According to SevenNet-l3i5 (machine-learned potential), Ge₃SnO₈ in C2/m, #12 has a cell volume per atom of 10 Å3/atom. At the r2SCAN+D3(BJ) level, CdGa2Pb2 in Cmmm shows a density of electronic states g(E) within roughly 0.2 eV on either side of the Fermi level of 0.454 states/eV per atom. At the DFT-LDA level, cubic ZnS (uniaxial [111] strain of -1%) (remark: doubtful) shows a tension-positive uniaxial stress of -1.389 GPa. At the GGA-PBE level, ScGaAl4N6 in P3m1 shows a density of 3.703 g/cm³, a ⟨dNN⟩ of 1.926 Å, a unit cell dimension a of 3.200 Å, a cell parameter along the c axis of 15.51 Å and a mean Sc-site bond distance (CN = 4) of 2.050 Å. At the GW (G0W0 from LDA) level, rhombohedral BaTiO3 in R3m (+1% uniaxial strain along [0001]) shows a calculated bandgap energy of 4.4 eV. When BaTiO3 (P4mm) is measured, the band gap is 3.3 eV (n-type). According to GGA-PBEsol, KScO2 in I41/amd has a lowest ω_opt(Γ) (< 0 if imaginary) of -313.4 cm-1, an average electronic part of the relative permittivity of 4.338, a directionally averaged long-wavelength refractive index of 2.083 and an extraordinary minus ordinary refractive index of 0.066. At the GGA-PBEsol level, rock-salt YAs in Fm-3m shows a density of 5.730 g/cm³, a ⟨dNN⟩ of 2.874 Å, a unit cell dimension a of 5.748 Å and a mean As-site bond distance (CN = 6) of 2.874 Å. When it is measured, the density is 5.59 g/cm³ (cubic) and a = 5.786 Å (NaCl type). According to GGA-PBE, KFeCr₂O₈ in C2/m, #12 (-2% biaxial strain parallel to (001)) has a longest center-to-vertex distance in the Cr coordination polyhedron of 1.678 Å and a (001) out-of-plane strain of 1.741 %. According to DFT-LDA, InPS₄ in I4̄, #82 has a C33 of 39.65 GPa, a C44 of 22.33 GPa, a ν_VRH of 0.278, an aggregate compressional wave velocity VP of 3.723 km s⁻¹, a shear sound speed (polycrystalline) of 2.065 km s⁻¹ and a θD from elastic constants of 242.2 K. In the lab, InPS4 (I-4) shows a C33 of 40.56 GPa (Brillouin scattering) and a C44 of 22.8 GPa (Brillouin scattering). At the GGA-PBE level, Ni₆Au₆Ga₃Al in P6̄m2, #187 shows a unit cell dimension a of 5.549 Å and a cell parameter along the c axis of 8.698 Å. According to r2SCAN meta-GGA, RuCoAl₂ in P4/mmm, #123 (-2.4% biaxial strain parallel to (001)) has a density of electronic states g(E) within roughly 0.2 eV on either side of the Fermi level of 0.412 states/eV per atom, an average electron speed at the Fermi level of 5.118 10⁵ m/s, a ΔE vs. the undeformed cell of 17.21 meV atom⁻¹ and an average in-plane normal stress (+ tensile, − compressive) of -9.200 GPa. According to r2SCAN meta-GGA, hexagonal Na₂CO₃ (+4.5% biaxial strain parallel to (0001)) has a CBM effective mass of 0.60 m_e. At the r2SCAN meta-GGA level, ZrBeSi in P6₃/mmc, #194 (under biaxial strain of +1.5% in the (101̄0) plane, other dimensions fixed) shows a lowest ω_opt(Γ) (< 0 if imaginary) of 170.3 cm-1. According to MACE-MPA-0 (machine-learned potential), KScNb₂O₆ in Amm2, #38 has a bulk modulus K of 137 GPa. At the GGA-PBEsol level, BaB₆ in Pm3̄m, #221 (remark: without LO-TO splitting) shows an ω_max(Γ) of 1129 cm-1. According to DFT-LDA, Cd₂VAsO₇ in Cm, #8 has a unit cell dimension a of 6.856 Å, a b lattice parameter of 8.934 Å, a cell parameter along the c axis of 4.934 Å, a density of 5.200 g/cm³ and a ⟨dNN⟩ of 1.791 Å.